r²SCAN+rVV10 gives RbBeCl3 (C2/m, no. 12) a magnetization M of 0.0 μ_B/atom. r2SCAN predicts that Pa3Os2RhP3 (P-6m2, no. 187) has a magnetization M of 0.0 μ_B/atom. HSE06 gives Cs2Pb(SeO3)2 (R-3m, no. 166) a volume per atom of 21 Å3/atom. r2SCAN predicts that Cr3SnC (Pm-3m, no. 221) has a modulus of elasticity in shear of 68 GPa and a modulus of elasticity of 172 GPa. PBE predicts that Cu2B2S3 (C2/m, no. 12) has a volume per atom of 15 Å3/atom. r2SCAN gives Ti3Ru4As (P4/mmm, no. 123) a modulus of elasticity in shear of 105 GPa and a modulus of elasticity of 273 GPa. r²SCAN+rVV10 gives RbTlTe (P213, no. 198) a volume per atom of 43 Å3/atom. r²SCAN+U gives CrWI2Cl4 (P-1) a calculated direct gap Eg^dir of 1.60 eV. r²SCAN+U predicts that CeTi2O6 (C2/m, no. 12) has a formation energy per atom of -3.5 eV per atom. In experiments on it, the formation enthalpy is -2949 kJ/mol (298 K, oxide melt drop solution calorimetry). r2SCAN gives Bi2CuGeO6 (C2/c) a volume per atom of 15 Å3/atom. r2SCAN predicts that Ca2VO4 (Cmce) has a D_calc of 3.92 g cm⁻³, a signed distance to the hull of all other phases (positive above) of 10 meV per atom, a cohesive energy of 5.96 eV per atom and a Fermi-level density of states of 0.25 per eV per atom. r2SCAN predicts that YScPt2 (Pmmn, no. 59) has a D_calc of 10.65 g cm⁻³, a signed distance to the hull of all other phases (positive above) of 44 meV per atom, a cohesive energy of 6.16 eV per atom and a Fermi-level density of states of 0.65 per eV per atom.